orthorhombic CoNiGeSi in Pmc2₁ | SevenNet-0 (machine-learned potential) | volume per atom: 12.7 Å³ per atom
rhombohedral InAlN₂ in R3m, (112̄0) surface, slab thickness = 8.3 Å | HSE06@PBE | electron affinity (EA): 4.07 eV
monoclinic TiVSi₄ in C2, Zr_Ti defect, sublattice concentration 1/6 | r²SCAN | substitutional energy: 0.15 eV
TiSSe, sheet | PBEsol | work function Φ: 5.45 eV
tetragonal SnSi₃Ge₄ in I4̄2m | rSCAN (remark: doubtful: it includes the strain energy of another functional's geometry) | formation enthalpy: 0.04 eV per atom
scheelite-type YVO4 in I41/a, (001) surface, 8.5 Å film | PBE | electron affinity (EA): 4.62 eV
baddeleyite (ZrO₂), (001) surface, slab thickness = 5.3 Å | rigid-ion Morse (force field) | surface energy σ: 2.24 J m⁻² [measured: ZrO2 (monoclinic, P21/c): mean surface energy 2.9 J/m² (surface enthalpy, hydrated surface, averaged over facets, calorimetry on nanoparticles)]
hexagonal InGaSe₂ in P6₃mc | PBE+D3(BJ) | lowest zone-centre optic mode frequency (negative when imaginary): 18.89 cm⁻¹
rhombohedral Cd₃Zn₂S₃Se₂ in R3m, (112̄0) surface, slab thickness = 6.1 Å | r²SCAN | electron affinity (EA): 3.82 eV
orthorhombic TiNbSi₄ in F222 | PBEsol | average DOS within approximately ±0.4 eV of the Fermi level: 0.275 states/eV per atom
HfWVIrO8 in Pmmm | r²SCAN+rVV10 (remark: doubtful: it includes the strain energy of another functional's geometry) | formation enthalpy: -2.32 eV per atom
Nb2C, (10-10) film, about 11 Å thick, with Ti for the outermost Nb | PBE | magnetization M: 0.14 Bohr magnetons per atom
YScInN3, (010) film, about 7 Å thick (on the ordered crystal's own axes) | SCAN | ionization energy: 4.05 eV
monoclinic Ga₇AlSb₂PAs₅ in Pm | PET-MAD-S 1.6 (machine-learned potential) | formation enthalpy: -0.39 eV per atom
WZ AlAs, Oᵢ⁰ defect, periodic cell with 36 atoms | PBE0 | calculated largest gap near EF: 3.017 eV | calculated occupied-unoccupied gap: 3.017 eV [measured: undoped AlAs (F-43m): band gap 2.16 eV]
orthorhombic Co₂Si, (010) surface, slab thickness = 7.4 Å | SevenNet-0 (machine-learned potential) | surface energy σ: 1.92 J m⁻²
TaSiAs in P4/nmm, (100) surface, 7.0 Å film | PBEsol | avg. NN distance rNN: 2.561 Å | slab thickness d between the centres of the outermost atoms: 5.247 Å | min. internuclear distance: 2.455 Å
BiSb₃Se₄Te₂, v_Sb⁰ defect (site 3 of 3) in a sheet, periodic cell with 20 atoms | LDA (remark: doubtful) | work function Φ: 5.82 eV
hexagonal LaPd₅ in P6/mmm, v_La⁰ defect, periodic cell with 36 atoms | PBEsol | average displacement of first-nearest-neighbor atoms away from the defect site: -0.020 Å | largest host-atom relaxation distance: 0.113 Å
21R-SiC, Al_Si defect (site 7 of 7), dopant: Al, 14.3% | PBEsol | unit cell dimension a: 3.083 Å | c-axis length: 53.92 Å | mean dopant-site bond length (CN = 4): 1.994 Å | relative change in volume per atom: 2.310 %
orthorhombic GeSiO₄ in Pmn2₁, (100) surface, slab thickness = 8.4 Å | HSE06@PBE | calculated min. direct gap: 2.992 eV
hexagonal Y₂O₂S in P3̄m1, (112̄0) surface, slab thickness = 3.8 Å | LDA (remark: doubtful: it includes the strain energy of another functional's geometry) | surface energy σ: 1.31 J m⁻²
TaSn₂S₃Se₃, v_Sn⁰ defect (next to 2 S and 4 Se) in a sheet, 27-atom supercell, elemental reference states | r²SCAN (remark: doubtful: it includes the strain energy of another functional's geometry) | energy of formation: 2.34 eV
monoclinic BiSb₃Te₆ in Pm, free-standing 2D crystal, 1-layer slab | PBE+D3(BJ) | electron affinity (EA): 4.22 eV